DFT results

Compound, Space group, Theory, Shear modulus [GPa], Young's modulus [GPa], Poisson ratio, Density [g/cm³], Hydrostatic bulk modulus [GPa], Universal anisotropy index, lab value
Rb3Mo2Cl9, P63/mmc, r2SCAN+U+rVV10, 7.3, 19.2, 0.32, 3.34, 17.7, 2.1, -
Ca4In3Al, P4/mmm, r2SCAN, 23.0, 57.4, 0.25, 3.99, 38.2, 3.6, -
Ga2AlAsTe3, Cm, r2SCAN+rVV10, 27.0, 67.1, 0.24, 5.21, 43.4, 0.75, -
CoZnSn, Cmcm, r2SCAN, 65.9, 165, 0.25, 8.79, 110, 0.50, -
C12H9ClFNO3, P-1, r2SCAN+rVV10, 6.7, 17.4, 0.31, 1.74, 12.8, 6.8, -
CaGa2I6, R3, r2SCAN+rVV10, 6.9, 17.1, 0.24, 4.37, 10.6, 1.1, -
Zr3CN2, P-3m1, r2SCAN, 169, 414, 0.22, 7.00, 250, 0.08, -
Ca3Cu4, Cmcm, r2SCAN, 21.5, 56.6, 0.32, 4.25, 51.0, 0.25, -
W2CrRh9, P4/mmm, r2SCAN, 163, 408, 0.25, 13.3, 273, 0.28, -
K8Na3Tl13, R-3m, r2SCAN, 10.1, 25.1, 0.25, 6.04, 16.5, 0.15, -
SrAu2SnSe4, I222, r2SCAN+rVV10, 9.1, 24.9, 0.36, 6.87, 29.2, 2.5, -
In3O2F5, Pnma, r2SCAN, 53.9, 141, 0.31, 6.70, 121, 0.41, -
BaCuS2, P4/nmm, r2SCAN, 23.2, 61.6, 0.33, 4.85, 58.9, 1.5, -
marcasite-type RuN2, -, r2SCAN, 180, 453, 0.26, 7.96, 305, 1.2, bulk modulus = 330 GPa (equation of state)
Sm2Te3, Pnma, r2SCAN+rVV10, 30.0, 76.5, 0.28, 7.23, 56.3, 0.17, density = 7.31 g/cm³ (orthorhombic)
SrNiIn3, I4mm, r2SCAN, 23.5, 62.1, 0.32, 6.69, 57.1, 0.70, -